{"compound": "PbFe2I6", "space_group": "C2/m", "method": "PBEsol0", "maximum site-projected spin moment [μ_B]": 3.675}
{"compound": "Ba2CrTaO6", "space_group": "Fm-3m", "method": "WC", "remark": "not the ground state", "maximum site-projected spin moment [μ_B]": 2.578}
{"compound": "Eu2FeH6", "space_group": "Fm-3m", "system": "+1% biaxial strain in the (001) plane, other dimensions held", "method": "LC-ωPBE", "maximum site-projected spin moment [μ_B]": 6.863, "strain-induced change in total energy [meV per atom]": 0.991, "mean biaxial stress (tension positive) [GPa]": 1.469}
{"compound": "InGeCrF6", "space_group": "P3", "system": "+1.5% uniaxial strain along [11-20]", "method": "TPSSh", "maximum site-projected spin moment [μ_B]": 2.847}
{"compound": "stannite Cu2CoGeSe4", "system": "on the lattice of Cu2CoSnSe4", "method": "SCAN+rVV10", "maximum site-projected spin moment [μ_B]": 2.246}
{"compound": "FeAuF6", "space_group": "R-3", "system": "-1.6% biaxial strain in the (10-10) plane", "method": "BLYP", "maximum site-projected spin moment [μ_B]": 3.767}
{"compound": "GdGa3O6", "space_group": "R3", "system": "+2.4% uniaxial strain along [0001]", "method": "LDA+U", "maximum site-projected spin moment [μ_B]": 6.860}
{"compound": "NiSnF6", "space_group": "R-3", "system": "at 2.5 GPa", "method": "HSEsol", "maximum site-projected spin moment [μ_B]": 1.796}
{"compound": "HfWCu4", "space_group": "F-43m", "system": "on the lattice of HfWZn4", "method": "r2SCAN", "remark": "doubtful", "maximum site-projected spin moment [μ_B]": 1.503}
{"compound": "FeAs2O", "space_group": "Pmc21", "method": "HSE06+D3(BJ)", "maximum site-projected spin moment [μ_B]": 3.510}
{"compound": "β-cobalt pyrophosphate", "method": "optB88-vdW+U", "maximum site-projected spin moment [μ_B]": 2.789}
{"compound": "In2MnZnF6", "space_group": "Fm-3m", "method": "PBEsol+SOC", "maximum site-projected spin moment [μ_B]": 4.537, "largest magnitude of the atomic orbital moment μL [μ_B]": 0.000}
{"compound": "VSe", "space_group": "P63/mmc", "system": "+2% uniaxial strain along [0001]", "method": "r2SCAN", "remark": "not the ground state", "maximum site-projected spin moment [μ_B]": 2.727, "strain-induced change in total energy [meV per atom]": 2.451, "uniaxial stress σ (positive in tension) [GPa]": 2.172}
{"compound": "CsGdO2", "space_group": "P63/mmc", "method": "PBEsol", "maximum site-projected spin moment [μ_B]": 6.861}
{"compound": "LiNiBr4", "space_group": "I-4", "method": "AM05", "maximum site-projected spin moment [μ_B]": 1.506}
{"compound": "Ca5VO6", "space_group": "C2/m", "system": "+1% uniaxial strain along [010]", "method": "r²SCANh", "remark": "not the ground state", "maximum site-projected spin moment [μ_B]": 2.452, "strain-induced change in total energy [meV per atom]": 0.816, "uniaxial stress σ (positive in tension) [GPa]": 2.010}
{"compound": "Fe2As2O7", "space_group": "C2/m", "method": "HSE06", "remark": "doubtful: it relaxed to a cell whose proportions differ from the given one's by over 8%", "maximum site-projected spin moment [μ_B]": 3.632}
{"compound": "Ba2RuAlO6", "space_group": "Fm-3m", "system": "+1.5% shear strain between [110] and [001]", "method": "v2-sregTM", "remark": "not the ground state", "maximum site-projected spin moment [μ_B]": 1.828}
{"compound": "cesium sodium iron chloride double perovskite", "system": "+1.5% shear strain between [001] and [110]", "observed": "unstrained Cs2NaFeCl6 (Fm-3m): ordered moment 3.4 μB (for Fe, 1.5 K, neutron powder diffraction)", "method": "r2SCAN", "maximum site-projected spin moment [μ_B]": 4.072, "strain-induced change in total energy [meV per atom]": 0.264, "shearing stress [GPa]": 0.203}
{"compound": "pyrochlore Lu2V2O7", "system": "at 12 GPa", "observed": "Lu2V2O7 (Fd-3m) at ambient pressure: ordered moment 0.95 μB (powder, for V, 5 K, SQUID saturation moment per V)", "method": "HSE06", "maximum site-projected spin moment [μ_B]": 0.863}
{"compound": "MnC2N2SeS", "space_group": "Cm", "method": "r²SCAN+rVV10", "remark": "not the ground state", "maximum site-projected spin moment [μ_B]": 4.173}
{"compound": "monoclinic wolframite-type CuWO4", "space_group": "P2/c", "observed": "CuWO4 (triclinic cuproscheelite, P-1): ordered moment 0.67 μB (for Cu)", "method": "OFR2", "remark": "not the ground state", "maximum site-projected spin moment [μ_B]": 0.635}
{"compound": "Sr2CoZnO2Se2", "space_group": "P3m1", "system": "-1.5% uniaxial strain along [11-20], other dimensions held", "method": "v2-sregTM", "remark": "not the ground state", "maximum site-projected spin moment [μ_B]": 2.435}
{"compound": "Cu2NiSiO4", "space_group": "P2/m", "method": "LAK", "maximum site-projected spin moment [μ_B]": 1.648}